MoTeO6 (#148) by HSE06 → computed minimum direct energy gap 3.46 eV
NaCaSb3O9 (#148) by PBEsol → computed minimum direct energy gap 2.97 eV
GaOCl (#29) by HSE06 → computed minimum direct energy gap 4.37 eV
LaTeCl (#62) by HSE06 → computed minimum direct energy gap 1.54 eV
LiAu(IO3)4 (#5) by HSE06 → computed minimum direct energy gap 3.68 eV
LiSr2Cu3Se4 (Pm) by HSE06 → computed minimum direct energy gap 2.05 eV
Ac2HfTe5 (#62) by HSE06 → computed minimum direct energy gap 1.16 eV
LiNdO2 (#62) by r2SCAN (remark: 4f levels left out) → computed minimum direct energy gap 4.76 eV
RbGeCl3 (#11) by HSE06 → computed minimum direct energy gap 4.63 eV [expt.: optical gap 3.9 eV (powder, UV-visible absorption edge)]
Li5TeI3 (#164) by HSE06 → computed minimum direct energy gap 3.86 eV
CuInTe2 (I-42d) by HSE06 → computed minimum direct energy gap 1.02 eV [expt.: band gap 0.95 eV (chalcopyrite, 298 K)]
ThOI2 (#160) by r²SCAN+rVV10 → computed minimum direct energy gap 1.83 eV
PbTi2SnO6 (R3) by HSE06 → computed minimum direct energy gap 2.94 eV
GaSbO4 (#113) by HSE06 → computed minimum direct energy gap 2.64 eV
monoclinic CuF2 (#14) by r2SCAN → computed minimum direct energy gap 1.56 eV
MgZn2F6 (P-31m) by HSE06 → computed minimum direct energy gap 7.51 eV